First-principles data

| formula | space group | case | theory | remark | result | measured |
|---|---|---|---|---|---|---|
| hexagonal TaLaSi₃ | P6₃/mmc | - | HSE | - | theoretical band gap 0.00 eV | - |
| ZnCN2 | I-4m2 | - | DFT-LDA | - | hole mass (harmonic mean over directions) 0.801 m_e; shear modulus (Hill average) 18.99 GPa; Young's modulus (Hill average) 53.57 GPa; elastic constant C11 137.1 GPa; elastic constant C12 26.48 GPa | - |
| monoclinic Al₇Cu | C2/m | - | AM05 | - | theoretical band gap 0.00 eV | - |
| chalcostibite CuSbS₂ | - | under biaxial strain of -1.5% in the (001) plane, other dimensions fixed | PET-MAD-S 1.6 (machine-learned potential) | - | energy relative to the unstrained cell 3.500 meV/atom; mean in-plane stress, positive in tension -1.852 GPa | - |
| tetragonal Ga₈AuCuAg₂ | I4/mmm | - | PET-OMAD-S (machine-learned potential) | - | bulk modulus 77 GPa | - |
| monoclinic CO₂ | C2 | -3% biaxial strain parallel to (001) | SevenNet-l3i5 (machine-learned potential) | - | volume 9.1 Å³/atom | unstrained CO2 (Pa-3): volume = 14.82 Å³/atom (150 K, diffraction) |
| tetragonal CuNaC₂ | P4/mmm | - | mBEEF | - | volume 17.4 Å³/atom | - |
| cubic BiAuCaBa | F4̄3m | - | GGA-PBEsol | doubtful | mean electronic relative permittivity 34.50; long-wavelength refractive index (mean over directions) 5.874 | - |
| Ga7AlN5As3 | P3m1 | -3% biaxial strain in the (0001) plane | GGA-PBEsol | without LO-TO splitting | highest zone-center phonon 616 cm-1 | - |
| tetragonal Rh₂BaGeAs | I4mm | -1.5% biaxial strain parallel to (001) | DFT-LDA | - | density of states within about 0.2 eV of the Fermi level 0.444 states/eV per atom | - |
| tetragonal CdRb₃H₅ | I4/mcm | - | HSE | - | theoretical band gap 4.16 eV | - |
| rhombohedral BaGeO₃ | R3̄ | - | HISS | - | theoretical smallest direct gap 6.279 eV | - |
| RbLiMgS2 | I-4m2 | - | GGA-PBEsol | - | lowest optical phonon at the zone centre (negative if imaginary) 59.81 cm⁻¹; mean electronic relative permittivity 3.846; mean lattice thermal conductivity at 300 K 2.154 W/(m K); lattice thermal conductivity across the c axis at 300 K 2.773 W/(m K); lattice thermal conductivity along the c axis at 300 K 0.914 W/(m K); mean lattice thermal conductivity at 300 K with a single isotope of each element 2.215 W/(m K) | - |
| monoclinic VWN | P2/m | - | HISS | - | theoretical band gap 0.00 eV | - |
| tetragonal RuTaZr | I4mm | - | HSE12s | - | theoretical band gap 0.00 eV | - |
| triclinic CuCs₃F₆ | P1̄ | P = 4 GPa | PET-OMat-S (machine-learned potential) | - | lowest optical phonon at the zone centre (negative if imaginary) 43.65 cm⁻¹ | - |
| Au2AgZn | P4/mmm | at 16 GPa | r²SCAN | without LO-TO splitting | highest zone-center phonon 213 cm-1 | - |
| tetragonal Ti₂BaSrN₄ | P4mm | - | GGA-PBEsol | - | volume 15.0 Å³/atom | - |
| tetragonal GaNiIr₂ | P4/mmm | - | GGA-PBEsol | without LO-TO splitting | highest zone-center phonon 254 cm-1 | - |
| monoclinic In₄N₂PAs | Pm | shear strain of +4.5% between the [010] and [001] directions | r²SCAN | - | lowest optical phonon at the zone centre (negative if imaginary) 43.86 cm⁻¹ | - |
| trigonal HgGeS | P3m1 | +1.2% biaxial strain parallel to (0001) | DFT-LDA | doubtful: it relaxed to a cell whose proportions differ from the given one's by over 8% | density of states within about 0.2 eV of the Fermi level 0.162 states/eV per atom; mean Fermi velocity 6.816 10⁵ m/s; energy relative to the unstrained cell 0.683 meV/atom; mean in-plane stress, positive in tension 0.374 GPa | - |
| CoNiCu | I4mm | - | SevenNet-0 (machine-learned potential) | - | shear modulus (Hill average) 55.12 GPa; Young's modulus (Hill average) 151.5 GPa; elastic constant C11 291.4 GPa; elastic constant C12 154.6 GPa; elastic constant C13 175.4 GPa; elastic constant C33 224.8 GPa | - |
| Sc2Pb | P63/mmc | on the lattice of Sc2Sn | SevenNet-l3i5 (machine-learned potential) | without LO-TO splitting | highest zone-center phonon 207 cm-1 | - |
| VMoSe2Te2 | P-6m2 | - | HSE | doubtful | theoretical band gap 0.45 eV | - |
| wurtz-stannite Cu₂MgSiSe₄ | - | - | HSE | - | theoretical smallest direct gap 2.115 eV | - |
| cubic InRh₂Zn | Fm3̄m | - | PBEsol+DMFT | - | largest lasting moment of a d shell in the paramagnet 0.046 μB; largest instantaneous moment of a d shell 1.113 μB; mass enhancement of the quasiparticles 1.145 | - |
| orthorhombic CuMo | Pmma | - | HSE12s | - | density of states within about 0.2 eV of the Fermi level 0.531 states/eV per atom; mean Fermi velocity 5.070 10⁵ m/s | - |
| orthorhombic Mn₄CaSrGe₄ | Cmmm | - | PET-OMat-S (machine-learned potential) | without LO-TO splitting | highest zone-center phonon 274 cm-1 | - |
| CoB | Cmcm | - | HSE | - | density of states within about 0.2 eV of the Fermi level 0.165 states/eV per atom; mean Fermi velocity 5.427 10⁵ m/s | - |
| rock-salt GaN | Fm3̄m | - | GFN1-xTB (tight binding) | - | volume 11.0 Å³/atom | GaN (P63mc): volume = 11.52 Å³/atom (diffraction) |
| Sr2Cu | Pnnm | - | vdW-DF-C09 | - | elastic Debye temperature 124.3 K | - |
| monoclinic Cd₂MgAsClI₂ | Pm | - | HSE | - | theoretical smallest direct gap 1.839 eV; shear modulus (Hill average) 7.10 GPa; Young's modulus (Hill average) 18.79 GPa; Poisson's ratio (Hill average) 0.323; longitudinal speed of sound in a polycrystal 2.573 km/s; transverse speed of sound in a polycrystal 1.316 km/s | - |